First-principles data

YGa<sub>2</sub> (space group #191), +3.6% biaxial strain in the (0001) plane
functional: PET-OMAD-S (machine-learned potential)
atomic volume: 20 Å3/atom
observed: unstrained YGa2 (P6/mmm): volume 21.10 Å³/atom (diffraction)

LiAl<sub>3</sub> (space group #221), on the lattice of RhAl3
functional: DFT-PBEsol
density of electronic states g(E) within roughly 0.2 eV on either side of the Fermi level: 0.298 states/eV per atom
average electron speed at the Fermi level: 11.79 10⁵ m/s

KYTe<sub>2</sub> (space group #166)
functional: DFT-PBEsol
Debye temperature Θ<sub>D</sub> from the average sound velocity: 203.3 K

Mg<sub>2</sub>H<sub>3</sub>F (space group #74)
functional: DFT-PBEsol
hole conductivity effective mass (directional harmonic mean): 1.096 mₑ
isotropic shear modulus μ (Hill approximation): 36.16 GPa
VRH Young's modulus: 90.44 GPa
frequency of the highest optical mode at Γ in the computed cell: 1461 cm-1
excess enthalpy over a mechanical mixture of P42/mnm MgF<sub>2</sub> and P42/mnm MgH<sub>2</sub>: 20.66 meV/atom
ν<sub>VRH</sub>: 0.251

RuCu<sub>2</sub>Al (space group #225)
functional: PW91
remark: without LO-TO splitting
maximum zone-center phonon frequency (no LO-TO splitting): 258 cm-1

rock-salt ScAs (space group #225)
functional: DFT-PBE
density of electronic states g(E) within roughly 0.2 eV on either side of the Fermi level: 0.135 states/eV per atom

AlGa2 (space group Fm-3m)
functional: WC
polycrystalline longitudinal elastic wave velocity v<sub>l</sub>: 3.680 km s⁻¹
transverse elastic wave velocity in the polycrystal: 0.801 km s⁻¹
Debye temperature Θ<sub>D</sub> from the average sound velocity: 101.0 K

Ti<sub>2</sub>AlN (space group #194), -1% biaxial strain in the (0001) plane
functional: DFT-PBEsol
calculated energy band gap: 0.0 eV
observed: unstrained Ti2AlN (MAX phase, P63/mmc): band gap 0 eV (a metal, no gap)

Li3As (space group P63/mmc), +2% uniaxial strain along [0001]
functional: RPBE
calculated energy band gap: 0.7 eV

NaCl, +1.6% uniaxial strain along [110], other dimensions held
functional: HSE06@PBE
calculated energy band gap: 6.4 eV
observed: unstrained NaCl (NaCl structure, Fm-3m): band gap 8.5 eV (approximate value)

GeSiC2 (space group P-4m2), +1% uniaxial strain along [001]
functional: DFT-PBEsol
polycrystalline longitudinal elastic wave velocity v<sub>l</sub>: 9.526 km s⁻¹
transverse elastic wave velocity in the polycrystal: 5.983 km s⁻¹
Debye temperature Θ<sub>D</sub> from the average sound velocity: 878.2 K

ordered Mo<sub>0.5</sub>W<sub>0.5</sub>C (space group #166)
functional: PET-MAD-S 1.6 (machine-learned potential)
formation energy per atom: 0.2 eV/atom

ordered Ga<sub>0.25</sub>Al<sub>0.75</sub>N (space group #115)
functional: DFT-PBEsol
bulk elastic modulus: 198 GPa

BaAlSiH (space group #156), -1.6% uniaxial strain along [0001]
functional: PBE0@PBE
calculated minimum direct band gap: 2.288 eV

Nb2AlC MAX phase (space group P63/mmc), -3% biaxial strain in the (10-10) plane
functional: DFT-PBEsol
calculated energy band gap: 0.0 eV
observed: unstrained Nb2AlC (P63/mmc): band gap 0 eV (a metal, no gap)

HfNiGe (space group F-43m), -3.6% biaxial strain in the (001) plane, other dimensions held
functional: DFT-PBEsol
hole conductivity effective mass (directional harmonic mean): 0.534 mₑ
E<sub>strained</sub> − E<sub>unstrained</sub>: 54.95 meV/atom
average in-plane stress (σ<sub>xx</sub> + σ<sub>yy</sub>)/2 (tensile > 0): -16.44 GPa

rock-salt PbS, at 1.5 GPa
functional: DFT-PBEsol
atomic volume: 25 Å3/atom
observed: PbS (Fm-3m) at ambient pressure: volume 25.86 Å³/atom (120 K, diffraction)

TaMoN (space group #129)
functional: DFT-PBEsol
atomic volume: 12 Å3/atom
observed: volume 12.34 Å³/atom (diffraction)

Sr2SO (space group P4/mmm)
functional: DFT (LDA)
atomic volume: 22 Å3/atom

GaAs
functional: GFN1-xTB (tight binding)
atomic volume: 24 Å3/atom
observed: volume 22.59 Å³/atom (diffraction)

Ru<sub>2</sub>Pt (space group #164)
functional: DFT-PBEsol
ρ<sub>calc</sub>: 15.81 g cm⁻³
average nearest-neighbor distance: 2.607 Å
lattice parameter a: 2.694 Å
lattice parameter c: 6.636 Å
mean bond length between the Pt site and its 12 nearest neighbours: 2.735 Å

TiSiO4 (space group I-4m2), +2.4% uniaxial strain along [110]
functional: PET-OMat-S (machine-learned potential)
E<sub>strained</sub> − E<sub>unstrained</sub>: 3.944 meV/atom
axial stress under uniaxial loading (tensile positive): 5.162 GPa

AlB<sub>2</sub>N<sub>3</sub> (space group #119), +1% biaxial strain in the (100) plane, other dimensions held
functional: DFT (LDA)
CBM effective mass: 0.43 mₑ

alpha-Sn (space group Fd-3m), -3% biaxial strain in the (001) plane
functional: MACE-MPA-0 (machine-learned potential)
min. optical phonon freq. at Γ (imag. as negative): 156.5 cm-1

AgCuAl<sub>2</sub> (space group #156)
functional: DFT-PBEsol
calculated energy band gap: 0.0 eV

diamond (C), at 12 GPa
functional: GLLB-SC
calculated minimum direct band gap: 7.125 eV
observed: C (diamond, Fd-3m) at ambient pressure: smallest direct gap 7.3 eV

BeZnSe2 (space group R3m), +1% biaxial strain in the (0001) plane
functional: WC
atomic volume: 20 Å3/atom

ScCuS<sub>2</sub> (space group #156), +1.6% uniaxial strain along [0001], other dimensions held
functional: B3LYP
calculated minimum direct band gap: 2.836 eV
observed: unstrained ScCuS2 (P3m1): smallest direct gap 2.3 eV (optical absorption)

PtCu3 (space group Pm-3m), -1.2% uniaxial strain along [001]
functional: DFT-r2SCAN
remark: without LO-TO splitting
maximum zone-center phonon frequency (no LO-TO splitting): 236 cm-1

NbW<sub>3</sub> (space group #221)
functional: PET-OMAD-S (machine-learned potential)
atomic volume: 16 Å3/atom

AlB2-type HfB2 (space group P6/mmm), -2.4% uniaxial strain along [0001], other dimensions held
functional: DFT-PBEsol
basal-plane resistivity due to electron-phonon scattering at 300 K: 4.105 μΩ-cm
ρ<sub>ph</sub>(300 K) along c: 5.222 μΩ-cm
electron-phonon coupling constant λ: 0.118
mean free path l<sub>e</sub> of conduction electrons at 300 K: 52.70 nm
observed: unstrained HfB2 (P6/mmm): resistivity 9.09 μΩ cm; unstrained HfB2 (hexagonal, P6/mmm): resistivity 9 μΩ cm

Sr<sub>2</sub>ZnN<sub>2</sub> (space group #139)
functional: DFT-r2SCAN
CBM effective mass: 0.36 mₑ